Mg1 Ni2 Zr1 (space group P4/mmm, tetragonal), P4/mmm ordering, 33% unlike pairs; EAM (force field); cell volume per atom: 16.6 Å3/atom
F2 H1 Li1 (space group R-3m, rhombohedral), ε_biax = +1.5% in the (11-20) plane; PBEsol; cell volume per atom: 8.6 Å3/atom
Ga3 In5 S1 Se7 (space group P3m1, trigonal), under 1.5 GPa; HSE06+D3; cell volume per atom: 26.2 Å3/atom
SnBiSe3 (space group R-3), +1.6% biaxial strain in the (0001) plane; r²SCAN+D3(BJ); cell volume per atom: 29.9 Å3/atom
Hf1 N1 Ti2 (space group Cmmm, orthorhombic); SevenNet-l3i5 (machine-learned potential); cell volume per atom: 15.0 Å3/atom
Cr1 Na1 Se2 (space group P-3m1, trigonal); r²SCAN; cell volume per atom: 20.8 Å3/atom; vs measured: Cr1 Na1 Se2 (R-3m): volume 20.34 Å³/atom (4 K, diffraction)
Cd3 Hg1 S1 Te3 (space group R3m, rhombohedral); HSE06; cell volume per atom: 32.8 Å3/atom
zirconium disilicide (space group Cmcm, orthorhombic); MACE-MPA-0 (machine-learned potential); cell volume per atom: 16.7 Å3/atom; vs measured: volume 16.79 Å³/atom (diffraction)
Br1 Cs1 I2 Sn1 (space group Pmmm, orthorhombic), optimization started from an orthorhombic Pmmm cell; r²SCAN; cell volume per atom: 44.3 Å3/atom
Be2 Cd3 Se2 Te3 (space group R3m, rhombohedral); r²SCAN; cell volume per atom: 27.7 Å3/atom
Al2 Ba3 Ge2 (space group Immm, orthorhombic); HSE06; cell volume per atom: 32.1 Å3/atom
Fe6 Ni7 Pt1 (space group P4/mmm, tetragonal), under 1.5 GPa; PBEsol; cell volume per atom: 11.1 Å3/atom
C12H4I4Se2S4 (space group P-1, triclinic); HSE06+D3(BJ); cell volume per atom: 17.0 Å3/atom
alpha-arsenic(III) telluride; PET-OMat-S+D3(BJ) (machine-learned potential); cell volume per atom: 27.5 Å3/atom; vs measured: volume 28.35 Å³/atom (300 K, diffraction)
Ba3 O4 Sn1 (space group Amm2, orthorhombic); PBEsol; cell volume per atom: 19.6 Å3/atom
C2 Se1 Te1 Ti4 (space group P-6m2, hexagonal); PBEsol; cell volume per atom: 13.8 Å3/atom
O8 Se2 Sr1 Tl2 (space group R-3m, rhombohedral); SOGGA; cell volume per atom: 16.0 Å3/atom
Cu1 Mo4 Ni1 Pt2 (space group Amm2, orthorhombic); MACE-MPA-0 (machine-learned potential); cell volume per atom: 14.4 Å3/atom
Po1 Y1 (space group R-3m, rhombohedral); PBEsol; cell volume per atom: 30.6 Å3/atom; vs measured: Po1 Y1 (Fm-3m): volume 30.53 Å³/atom (diffraction)
Au6 Ba1 Ca3 Cu2 (space group R3m, rhombohedral); MACE-MPA-0 (machine-learned potential); cell volume per atom: 21.7 Å3/atom
gadolinium vanadate (space group I41/amd, tetragonal), +0.5% axial strain in the [110] direction; MACE-MPA-0 (machine-learned potential); cell volume per atom: 14.3 Å3/atom; vs measured: unstrained GdVO4 (I41/amd): volume 13.63 Å³/atom (diffraction)
Au3 Mo2 Ni3 (space group Pmmn, orthorhombic); MACE-MPA-0 (machine-learned potential); cell volume per atom: 14.8 Å3/atom
Cd1 Mg1 O6 Zn4 (space group P3, trigonal), ε_biax = +1.5% in the (0001) plane; PBEsol; cell volume per atom: 12.6 Å3/atom
Cd1 Hf6 Si1 Zn4 (space group Cmmm, orthorhombic); PET-MAD-S 1.6 (machine-learned potential); cell volume per atom: 18.0 Å3/atom
Fe3 Si1 Te2 (space group P63/mmc, hexagonal); rVV10; cell volume per atom: 19.1 Å3/atom
Cd1 Pb4 Se1 Te4 (space group I4/mmm, tetragonal); SCAN+rVV10; cell volume per atom: 32.0 Å3/atom
K2 Pb1 S4 Zn2 (space group C2/m, monoclinic); r²SCAN; cell volume per atom: 25.1 Å3/atom
paraelectric thiourea (CH4N2S), under 1.5 GPa; r²SCAN+D4; cell volume per atom: 9.6 Å3/atom; vs measured: CH4N2S (Pnma) at ambient pressure: volume 11.27 Å³/atom (diffraction)
BaMgZnGa2 (space group I-4m2); PBEsol; cell volume per atom: 23.0 Å3/atom
Al1 Ga1 N2 (space group P3m1, trigonal), -1.2% axial strain in the [11-20] direction; r²SCAN; cell volume per atom: 10.9 Å3/atom
Ge6 O8 Si1 (space group F-43m, cubic); r²SCAN; cell volume per atom: 16.0 Å3/atom
C18H8B2N4O4 (space group P-1, triclinic), under 3 GPa; rVV10; cell volume per atom: 9.6 Å3/atom; vs measured: C18H8B2N4O4 (P-1) at ambient pressure: volume 11.64 Å³/atom (173 K, diffraction)